When a sheet of indium monosulfide is calculated with PET-OMAD-S (machine-learned potential), the average in-plane Young's modulus of the sheet is 24.50 N/m.
We ran PET-MAD-S 1.6 (machine-learned potential) on orthorhombic TiTa2Si6 (No. 21) (-3% uniaxial strain along [010], other dimensions held) and found that its ΔE vs. the undeformed cell is 13.92 meV per atom and its stress along the uniaxial loading direction (positive for tension) is -11.24 GPa.
We ran GGA-PBE on monoclinic ordered Sn0.5Si0.5O2 (No. 3) (+1% biaxial strain in the (001) plane) (remark: doubtful) and found that its hole effective mass (harmonic mean over directions) is 8.359 m0.
We ran PBE+SOC on orthorhombic ordered Ge0.5SiSn0.5C (No. 44) (+1.5% biaxial strain in the (010) plane, other dimensions held) and found that its calculated band gap is 0.00 eV.
We ran r²SCAN on trigonal PtAuNi2Si2 (No. 156) (-1.5% biaxial strain in the (0001) plane) and found that its cell volume per atom is 13.9 Å^3/atom.
We ran PET-MAD-S 1.6 (machine-learned potential) on TiSn3S8 (R-3m) (+1% uniaxial strain along [11-20]) and found that its cell volume per atom is 23.0 Å^3/atom.
We ran HSE06@PBE on SnGeSiSe6 (P2) (+0.8% biaxial strain in the (100) plane) and found that its calculated band gap is 1.05 eV.
We ran GGA-PBE on monoclinic NbMoSe2Te2 (No. 10) and found that its formation energy per atom is -0.46 eV per atom.
We ran PET-OMat-S (machine-learned potential) on trigonal ScAl2N3 (No. 156) (on the lattice of GaAl2N3) and found that its lowest zone-center optical phonon frequency (negative if imaginary) is 117.4 cm⁻¹.
We ran GGA-PBEsol on rock-salt CsCl (Fm-3m) and found that its calculated band gap is 4.89 eV. When CsCl (Pm-3m) is measured, the band gap is 8.3 eV.
We ran HSE06@PBE on monoclinic Ba2LaTaO6 (No. 12) (-1% biaxial strain in the (001) plane) and found that its calculated band gap is 5.34 eV.
When monoclinic GaAl2N3 (No. 8) (Cm order with 44% unlike pairs) is calculated with HSE06@PBE, the calculated lowest direct bandgap is 4.476 eV. In the lab, GaAl2N3 (alloy, P63mc) shows a band gap of 4.87 eV (film, optical transmittance and reflectance).
When tetragonal IrCo2Ni (No. 123) is calculated with MACE-MPA-0 (machine-learned potential), the lowest zone-center optical phonon frequency (negative if imaginary) is 111.3 cm⁻¹.
When TiP (Fm-3m) is calculated with LDA, the formation energy per atom is -1.23 eV per atom. In experiments on TiP (P63/mmc), the formation enthalpy is -1.466 eV/atom (298 K).
We ran MACE-MPA-0 (machine-learned potential) on cubic ordered Sn0.125Si0.375Ge0.5 (No. 215) and found that its cell volume per atom is 23.2 Å^3/atom.
We ran PBEsol+D3 on trigonal ordered In0.75Ga0.25Te (No. 156) and found that its bulk elastic modulus is 23 GPa.